Q: What does HSE06@PBE give for a (11-20) slab of ordered Na0.5K0.5Cl (space group R-3m, no. 166) (4.3 Å thick layer)?
A: The calculated VBM–CBM gap is 5.82 eV.

Task: estimate the PBE result for a (110) slab of RuIrZnSn (space group P4mm, no. 99) (8.8 Å thick layer).
Answer: DOS within ~0.2 eV of EF 0.804 states/eV per atom

In experiments on Ge3N4 (hexagonal), the density is 5.25 g/cm³ (powder, 298 K).
Task: estimate the PBEsol result for β-germanium(IV) nitride (space group P63/m, no. 176) (remark: doubtful).
Answer: theoretical density 5.246 g/cc

Q: What does LDA+U give for a (110) slab of ordered Zn0.5Cd0.5O (space group P4/mmm, no. 123) (6.8 Å thick layer) (remark: doubtful: it includes the strain energy of another functional's geometry)?
A: The surface formation energy is 0.67 J/m2.

Task: estimate the r2SCAN result for a neutral Te interstitial (Te_i) in Ge2Sc2Te5 (space group P-3m1, no. 164) (36-atom cell, μi = μi(pure element)) (remark: doubtful: it includes the strain energy of another functional's geometry).
Answer: defect formation enthalpy ΔHf 2.24 eV

Task: estimate the AM05 result for Hf2Sn6PS15 (space group C2/m, no. 12) (intermediate defect pair) (remark: doubtful).
Answer: calculated largest spacing between adjacent energy levels near the Fermi level 0.406 eV

In experiments on CoP2 (P21/c), the band gap is 0.34 eV (powder, temperature dependence of resistivity).
Task: estimate the B3LYP result for cobalt diphosphide (CoP2) (space group P21/c, no. 14).
Answer: calculated VBM–CBM gap 1.43 eV

Experiment gives InSb (F-43m) an electron affinity of 4.59 eV (300 K).
Task: estimate the PW91 result for a (11-20) slab of wurtzite indium(III) antimonide (space group P63mc, no. 186) (7.0 Å thick layer).
Answer: E_vac − E_CBM 4.05 eV

Q: What does rev-vdW-DF2 give for neutral antisite Se on the Mo sublattice (Se_Mo) in ordered W0.5Mo0.5Se2 (space group P-6m2, no. 187) (24-atom cell, μi = μi(pure element))?
A: The defect formation enthalpy ΔHf is 5.06 eV.

Task: estimate the LDA result for a film, in (100) orientation, of nickel monosilicide (NiSi) (~10 Å thick).
Answer: DOS within ~0.2 eV of EF 0.422 states/eV per atom

Q: What does PBEsol give for a P substitutional on C (P_C) in Cr3TaCN3 (space group P3m1, no. 156) (sublattice concentration 1/4)?
A: The lattice constant a is 2.794 Å, the c lattice constant is 10.66 Å, the average distance from the dopant site to its 6 nearest neighbors is 2.288 Å and the relative change in volume per atom is 3.211 %.

Task: estimate the AM05 result for the (11-20) surface of wurtzite AlAs (space group P63mc) (10.0 Å film) (remark: doubtful: it includes the strain energy of another functional's geometry).
Answer: surface formation energy 0.71 J/m2

Q: What does PBE+D3(BJ) give for Au2WS4 (space group P-42m, no. 111)?
A: The bulk modulus B0 is 30 GPa.

Q: What does MS2 give for a W substitutional on Hf (W_Hf) in HfTi2N3 (space group P-3m1, no. 164) (sublattice concentration 1/4)?
A: The DOS within ~0.4 eV of EF is 0.393 states/eV per atom.

Q: What does MACE-MPA-0 (machine-learned potential) give for ordered Mg0.25Zn0.75O (space group Cmc21, no. 36)?
A: The volume is 12.3 Å3/atom.

Task: estimate the MACE-MPA-0+D3(BJ) (machine-learned potential) result for InGaP6O18 (space group P1, no. 1).
Answer: volume 12.8 Å3/atom

Task: estimate the PBE result for CuPt-ordered In0.5Ga0.5P (remark: doubtful: it includes the strain energy of another functional's geometry).
Answer: enthalpy of formation -0.29 eV per atom

Q: What does r²SCAN+rVV10 give for a (001) slab of IrCoSi2 (space group P21, no. 4) (18.5 Å thick layer)?
A: The work function is 4.71 eV.

Task: estimate the LDA result for a Ge substitutional on Si (Ge_Si) in ditantalum silicide (Ta2Si) (space group I4/mcm, no. 140) (sublattice concentration 1/8).
Answer: lattice constant a 6.108 Å, c lattice constant 5.042 Å, average distance from the dopant site to its 10 nearest neighbors 2.617 Å and relative change in volume per atom 0.493 %

Task: estimate the LDA result for C substituting for P in BP (space group P63/mmc) (1 in 18) (remark: doubtful: it includes the strain energy of another functional's geometry).
Answer: substitutional energy 1.59 eV

Q: What does r2SCAN give for the (11-20) surface of Hg5SSe4 (space group R3m) (6.5 Å film) (remark: doubtful: it includes the strain energy of another functional's geometry)?
A: The surface formation energy is 0.22 J/m2.

Task: estimate the PBEsol result for ordered SnS1.5Te0.5 (space group R-3m, no. 166).
Answer: volume 25.5 Å3/atom

Q: What does PET-OMAD-S (machine-learned potential) give for the (010) surface of In2GaAlN4 (space group Cm) (6.7 Å film)?
A: The surface formation energy is 1.58 J/m2.

Q: What does SevenNet-l3i5 (machine-learned potential) give for LiAgTaNbO6 (space group R3, no. 146)?
A: The bulk modulus B0 is 90 GPa.

Q: What does HSE06@PBE give for a (010) slab of Ga3AlP2As2 (space group Cm, no. 8) (9.8 Å thick layer)?
A: The VBM depth below vacuum is 5.62 eV.

Q: What does LDA give for In4Se3S (space group Pm-3m)?
A: The volume is 23.4 Å3/atom.

Task: estimate the revPBE+D3(BJ) result for a free-standing 2D crystal of In3Ga3Se4Te2 (space group Cm, no. 8) (1-layer slab).
Answer: electron effective mass m* 0.18 m₀

Task: estimate the HSE06@PBE result for a (010) slab of ordered In0.5Ga0.5N (space group Pmc21, no. 26) (11.8 Å thick layer).
Answer: VBM depth below vacuum 5.85 eV

Task: estimate the r2SCAN result for a sheet of In3AlGa2Se6 (remark: doubtful).
Answer: E_vac − E_CBM 4.45 eV

Q: What does PBE give for Cd substituting for Na in K2NaCl3 (space group P-3m1) (1 in 4)?
A: The total spin moment ms of the cell is 0.999 Bohr magnetons and the largest local magnetic moment (spin contribution) is 0.346 Bohr magnetons.

Task: estimate the GFN1-xTB (tight binding) result for Sb substituting for Nb in NbMoS4 (space group Pmma) (1 in 4) (remark: doubtful: it relaxed to a cell whose proportions differ from the given one's by over 8%).
Answer: DOS within ~0.4 eV of EF 0.583 states/eV per atom

Task: estimate the HSE06@PBE result for a (100) slab of zirconium germanate (ZrGeO4) (space group I-4m2, no. 119) (7.7 Å thick layer).
Answer: VBM depth below vacuum 7.91 eV